Computed values

When ordered AgTa0.5Nb0.5O3 (R-3) is calculated with PBEsol, the hole eff. mass (directional harmonic avg.) is 1.839 m0. We ran GFN1-xTB (tight binding) on Al3In4P7 (R3m) and found that its elastic stiffness constant C44 is 25.43 GPa, its VRH Poisson's ratio is 0.319, its Vickers hardness predicted by an empirical model is 4.269 GPa, its polycrystalline P-wave velocity is 5.354 km/s, its aggregate shear-wave velocity V_S is 2.760 km/s and its elastic-constant Debye temperature T_D is 318.1 K. When Pb2Zn2STe3 (Pm) is calculated with PET-OMAD-S (machine-learned potential), the formation energy from the elements is -0.35 eV atom⁻¹. We ran PBEsol on ordered SrHf0.5Ti0.5O3 (Fm-3m) and found that its formation energy from the elements is -3.38 eV atom⁻¹. When ReSSe (R3m) is calculated with PBEsol, the calculated E_gap is 0.00 eV. As measured, ReSSe (alloy, P-1) has an optical gap of 1.39 eV (exciton peak in optical absorption). When Al5As2NP2 (R3m) is calculated with PBE, the formation energy from the elements is -0.49 eV atom⁻¹. We ran SevenNet-l3i5 (machine-learned potential) on Ge6Si5Zr (C2) and found that its cell volume per atom is 22.9 A^3/atom. We ran LDA on barium orthoplumbate (Ba2PbO4) (Pbam) and found that its calculated lowest direct band-gap energy E_dir is 1.569 eV. We ran rSCAN on ZrHfSi2 (Pm) and found that its D(E) averaged from about 0.4 eV below to about 0.4 eV above E_F is 0.261 states/eV per atom. When wurtzite GaN (P63mc) (on the lattice of AlN) is calculated with PBE, the total (electronic + ionic) dielectric constant is 9.4. Measurements on unstrained GaN (2H, P63mc) find a static permittivity of 8.9. When fcc elemental ruthenium is calculated with LDA, the cell volume per atom is 13.2 A^3/atom. As measured, Ru (P63/mmc) has a volume of 13.57 Å³/atom (diffraction). When CCr3N3Ta (P3m1) (+0.8% uniaxial strain along [0001]) is calculated with PET-MAD-S 1.6 (machine-learned potential), the min. optical phonon freq. at Γ (imag. as negative) is 136.5 cm^-1. We ran CHGNet 0.3.0+D3(BJ) (machine-learned potential) on ordered Sn0.125Si0.875C (Cm) (+3% shear strain between [001] and [010]) and found that its strain energy is 1.405 meV/atom and its shear stress σ_s is 1.440 GPa. When CuGeInSe4 (I-4) (+1% biaxial strain in the (001) plane) is calculated with GLLB-SC, the calculated E_gap is 1.77 eV. When unstrained CuGeInSe4 (tetragonal) is measured, the band gap is 1.23 eV. We ran BLYP+D4 on cubic perovskite lanthanum aluminum oxide (+1.5% biaxial strain in the (001) plane) (remark: without LO-TO splitting) and found that its highest optical phonon frequency at Γ is 685 cm^-1. When a nanosheet of ordered In0.5Ga0.5S (on the lattice of InGaSe2) is calculated with r²SCAN+D3(BJ) (remark: doubtful), the electron affinity is 4.88 eV. When rock-salt AgCl (Fm-3m) (started as P21/m) is calculated with PBE, the cell volume per atom is 22.0 A^3/atom. Experimentally, it has a volume of 21.33 Å³/atom (diffraction). We ran r2SCAN on SnO2 (P3121) and found that its volumetric mass density is 5.027 g cm⁻³, its average nearest-neighbour interatomic distance is 1.950 angstrom, its a-axis lattice constant is 5.255 angstrom, its lattice parameter c is 6.245 angstrom and its smallest separation between any tin atom and another atom is 1.950 angstrom. Experimentally, SnO2 (tetragonal, hexagonal or orthorhombic) has a density of 6.95 g/cm³. When Co2Ge6Ni (P-3m1) is calculated with PBEsol, the D(E) averaged from about 0.2 eV below to about 0.2 eV above E_F is 0.315 states/eV per atom. We ran MACE-MPA-0 (machine-learned potential) on Bi2FeO6Sc (R3) and found that its cell volume per atom is 13.7 A^3/atom. We ran r2SCAN on Al2As3Ga (P3m1) (-1% biaxial strain in the (11-20) plane) and found that its strain energy is 2.474 meV/atom and its mean in-plane stress (negative in compression) is -1.670 GPa. We ran PBEsol on ordered Cd0.2Hg0.4Zn0.4Te (Imm2) and found that its min. optical phonon freq. at Γ (imag. as negative) is 17.96 cm^-1. When L21 AlFe2V is calculated with LDA (remark: without LO-TO splitting), the highest optical phonon frequency at Γ is 398 cm^-1. We ran HSE06@PBE on AlB2P2Sb (P3m1) (at 5 GPa) and found that its calculated E_gap is 0.94 eV.